Simulation summary

## gamma''-NbNi3 in I4/mmm
PBE results
volume: 12.4 Å³/atom
experiment: volume 12.14 Å³/atom (diffraction)

## trigonal HfRuN2 in P-3m1
AM05 results
remark: doubtful: it includes the strain energy of another functional's geometry
formation energy: -0.44 eV/atom

## SnGe in P63mc
PBEsol results
formation energy: 0.04 eV/atom

## BaSnHfTiO6 in F-43m
PBE results
volume: 13.6 Å³/atom

## TiO2-II in Pbcn, -1% uniaxial strain along [010]
vdW-DF-cx results
theoretical smallest direct gap: 2.672 eV
experiment: unstrained TiO2 (anatase, I41/amd): smallest direct gap 3.5 eV

## trigonal ordered Sn0.25Si0.75O2 in P3, on the lattice of GeSi3O8
HSE06 results
theoretical band gap: 5.40 eV

## rhombohedral ZrNiSi4 in R-3m, on the lattice of TiNiSi4
PBEsol results
mean distance to the nearest neighbour: 2.306 Å
mean distance from the Zr site to its 8 nearest neighbours: 2.674 Å

## Ge7Si in Pmn21
GFN1-xTB (tight binding) results
bulk modulus: 66 GPa

## tetragonal RuCo2Ni2Si10 in I4mm, at 12 GPa
PBE results
density of states within about 0.4 eV of the Fermi level: 0.256 states/eV per atom

## MnRu3Pt2Pd2 in Pmmm
PBEsol results
remark: not the ground state
density: 14.48 g/cm³
mean distance to the nearest neighbour: 2.628 Å
lattice constant a: 3.788 Å
lattice constant b: 3.823 Å
lattice constant c: 7.613 Å
mean distance from the Ru site to its 12 nearest neighbours: 2.674 Å

## rhombohedral Li2TaNbO6 in R3, +0.75% biaxial strain in the (11-20) plane
PBE results
theoretical smallest direct gap: 3.509 eV

## orthorhombic MoCoSiGe in Pmm2
PBEsol results
density of states within about 0.4 eV of the Fermi level: 0.761 states/eV per atom

## orthorhombic Fe2CoPd3Ni2 in Pmmm, +3% biaxial strain in the (100) plane
LDA results
remark: doubtful
density of states within about 0.2 eV of the Fermi level: 0.739 states/eV per atom

## orthorhombic In4NAs3 in Pmm2, -2% biaxial strain in the (010) plane
LDA results
lattice constant a: 3.973 Å
lattice constant b: 8.355 Å
lattice constant c: 5.583 Å
density: 6.255 g/cm³
mean distance to the nearest neighbour: 2.369 Å
shortest distance from As to its first shell of neighbours: 2.552 Å

## BaS in F-43m
HSE06 results
theoretical smallest direct gap: 4.321 eV
experiment: BaS (phase not stated): smallest direct gap 3.94 eV (2 K, at X)

## monoclinic InSc4AlSb6 in Cm
PBE results
theoretical band gap: 0.89 eV

## tetragonal NaCa2LaTi4O12 in P-42m, +1.6% biaxial strain in the (100) plane, other dimensions held
rev-vdW-DF2 results
electron effective mass: 0.70 m_e

## cubic EuB6 in Pm-3m
r2SCAN results
remark: doubtful
density of states within about 0.2 eV of the Fermi level: 0.280 states/eV per atom
spin polarisation near the Fermi level: 84.07 %

## hexagonal Ta3C2 in P63/mmc
vdW-DF-cx results
density of states within about 0.2 eV of the Fermi level: 0.575 states/eV per atom

## hcp Ag in P63/mmc
EAM (force field) results
shear modulus (Hill average): 30.08 GPa
Young's modulus (Hill average): 82.36 GPa
elastic constant C11: 152.5 GPa
elastic constant C12: 92.86 GPa
elastic constant C13: 68.85 GPa
elastic constant C33: 177.9 GPa
experiment: Ag (Fm-3m): shear modulus 27 GPa (isotropic), Young's modulus 75.8 GPa (298 K)

## rhombohedral Cs4BiNbCl12 in R-3m
PET-OMat-S (machine-learned potential) results
shear modulus (Hill average): 2.62 GPa
Young's modulus (Hill average): 6.61 GPa
elastic constant C11: 10.28 GPa
elastic constant C12: 3.69 GPa
elastic constant C13: 1.88 GPa
elastic constant C33: 7.26 GPa

## NiAs-type PtPb
MACE-MPA-0 (machine-learned potential) results
bulk modulus: 81 GPa

## cubic PbTiO3 in Pm-3m
PBE results
remark: doubtful
electron effective mass: 0.70 m_e

## hexagonal SiO2 in P6222
PBE results
volume: 14.0 Å³/atom
experiment: volume 13.23 Å³/atom (diffraction)

## tetragonal SnHfO2S in P4/mmm, at 4 GPa
PBE results
hole mass (harmonic mean over directions): 0.131 m_e

## rhombohedral HgMnSeTe in R-3m
rSCAN results
magnetic moment: 0.75 μB/atom

## cubic Ca2TiMoO6 in Fm-3m
SevenNet-l3i5 (machine-learned potential) results
volume: 12.4 Å³/atom

## hexagonal LaCl3 in P63/m
PBE results
static dielectric constant: 10.2
experiment: static permittivity 8.45 (hexagonal, single crystal, in the basal plane, 293 K, IR reststrahlen reflection fit)

## rutile GeO2 in P42/mnm
WC results
hole mass (harmonic mean over directions): 1.298 m_e

## tetragonal ZnSnO2 in P4mm
HSE06@PBE results
theoretical smallest direct gap: 2.424 eV

## TiN
r2SCAN results
volume: 9.5 Å³/atom
experiment: volume 9.51 Å³/atom (diffraction)

## hexagonal NiCu9 in P-6m2, -1% uniaxial strain along [11-20]
PBEsol results
magnetic moment: 0.00 μB/atom